DFT results

[HSE06+D3(BJ)] C₆H₃F₃ in C2/c, no. 15, at 3 GPa: volume = 9.3 Å³ per atom; vs measured: C6H3F3 (C2/c) at ambient pressure: volume 11.65 Å³/atom (233 K, diffraction)
[HSE06] TiO in P-62m, no. 189, -1.5% biaxial strain in the (0001) plane: density of states within about 0.2 eV of the Fermi level = 0.044 states/eV per atom, energy relative to the unstrained cell = 6.493 meV/atom, mean in-plane stress, positive in tension = -6.976 GPa
[HSE06+D3] C₂₀H₁₄N₂ in P-1, no. 2, at 2 GPa: volume = 8.2 Å³ per atom; vs measured: C20H14N2 (P-1) at ambient pressure: volume 9.28 Å³/atom (296 K, diffraction)
[optB88-vdW] Sn₃TaTeSe₇ in Pm, no. 6: density of states within about 0.4 eV of the Fermi level = 0.362 states/eV per atom
[PET-OMat-S (machine-learned potential)] Mn₂Ag₅Ga in Pbam, no. 55 (remark: not the ground state): bulk modulus = 86 GPa
[HSE06] Li₇Cu in Cmmm, no. 65 (remark: doubtful: it relaxed to a cell whose proportions differ from the given one's by over 8%): formation energy = 0.01 eV per atom
[PBEsol] KGaGeO₄ in I-4, no. 82, I-4 order with 33% unlike pairs: energy relative to the I-4 order with 100% unlike pairs = 63.08 meV/atom
[BEEF-vdW] LaYIr₂Zn in Pmmn, no. 59: volume = 21.6 Å³ per atom
[HSE06] Hf₂NbSi₂Ge in Cmmm, no. 65, on the lattice of Hf2VSi2Ge (remark: doubtful): density of states within about 0.2 eV of the Fermi level = 0.407 states/eV per atom
[PBEsol] IrNi₄Ag in P3m1, no. 156 (remark: without LO-TO splitting): highest zone-center phonon = 290 cm⁻¹
[r2SCAN-L] Lu₂SnSe in R-3m, no. 166: density of states within about 0.2 eV of the Fermi level = 0.259 states/eV per atom, mean Fermi velocity = 5.145 10⁵ m/s
[PBEsol] TaRu₃O₈ in R-3, no. 148: volume = 9.7 Å³ per atom